First-principles data

RbSc5Te8 (C2/m), under uniaxial strain of +1% in the [100] direction by SOGGA11 -> computed band gap 0.46 eV
TaNbN2 (Imm2) by r2SCAN -> energy of formation -1.37 eV per atom
Cs2Rh2NiS4 (Cmme), -0.8% biaxial strain in the (001) plane by PBEsol -> energy relative to the unstrained cell 0.606 meV/atom, mean in-plane stress, positive in tension -0.465 GPa
Ru2NiSn (P4/mmm) by HSE06 -> energy of formation 0.06 eV per atom
Ca3SnHf2O9 (P4/mmm), 1.5 GPa by CHGNet 0.3.0 (machine-learned potential) -> volume 13.6 Å³ per atom
Mn2CuGa (F-43m) by PBEsol+DMFT -> largest lasting moment of a d shell in the paramagnet 2.849 μB, largest instantaneous moment of a d shell 3.185 μB
TaNi7 (C2/m), FM ordering by vdW-DF2 (remark: doubtful: the result may owe much to the strain of another method's geometry) -> net moment 0.08 μB per atom
Hf3Sn2 (P4/mbm) by PBEsol -> density of states within about 0.2 eV of the Fermi level 0.723 states/eV per atom, shear modulus (Hill average) 67.19 GPa, Young's modulus (Hill average) 170.5 GPa, elastic constant C11 210.9 GPa, elastic constant C12 82.70 GPa, elastic constant C13 88.81 GPa
Ni3Cu2Zn3 (Immm), -1.5% equibiaxial strain in (001) by PET-OMat-S (machine-learned potential) -> energy relative to the unstrained cell 5.309 meV/atom, mean in-plane stress, positive in tension -4.900 GPa
Y4Hf3Ti3O18 (Cm) by HSE06 -> computed band gap 4.11 eV
Fe3N2 (I4/mmm), magnetic moments reversed on every other (110) plane by HSE06 -> net moment 0.00 μB per atom
LiSeAsS (Cm), -0.5% equibiaxial strain in (100) by PBEsol -> mean electron mass 0.09 electron masses
CaLaAuSSe2 (Cmcm), 2 GPa by r2SCAN -> mean electron mass 0.28 electron masses
Ta2SnO6 (C2/c) by r2SCAN (remark: doubtful) -> mean electron mass 1.67 electron masses
BaAlBO3F2 (P6_3/m), 12 GPa by PBEsol -> mean electron mass 0.92 electron masses
Ga3AlSe2S2 (P3m1) by r2SCAN+D3(BJ) -> energy of formation -0.80 eV per atom
KHSe (P2_1/m), lattice fixed to that of RbHSe by PBEsol (remark: doubtful) -> mean distance to the nearest neighbour 2.025 Å
Hg3S2Se (R3m) by PBEsol -> volume 26.5 Å³ per atom
BaSbO3 (C2/m), lattice fixed to that of BaBiO3 by HSE06 -> computed smallest direct gap 2.683 eV [expt.: unstrained BaSbO3 (breathing-distorted cubic perovskite, Fm-3m): smallest direct gap 2.54 eV (powder, 300 K, diffuse reflectance spectroscopy)]
Pd3Ga7 (Im-3m) by AM05 (remark: doubtful: it includes the strain energy of another functional's geometry) -> energy of formation -0.43 eV per atom
C12H12S4 (P2_1/c), 4 GPa by SevenNet-0+D3(BJ) (machine-learned potential) -> lowest optical phonon at the zone centre (negative if imaginary) 22.92 cm⁻¹
CdHgSn2S4 (Fmm2), on the lattice of CdHgZn2S4 by r2SCAN -> mean distance to the nearest neighbour 2.460 Å, mean distance from the Sn site to its 4 nearest neighbours 2.708 Å
Cd3AlGa2Bi3Te3 (Cm), 56% unlike-species pairs, Cm ordering by r2SCAN -> density 6.224 g/cm³, mean distance to the nearest neighbour 2.739 Å, lattice constant a 15.28 Å, lattice constant b 13.67 Å, lattice constant c 7.850 Å, β of the conventional cell 100.0 °
V8CrMo3 (C2/m), +1% equibiaxial strain in (100) by r2SCAN -> longest distance from V to its first shell of neighbours 3.096 Å, strain normal to the (100) plane -1.060 %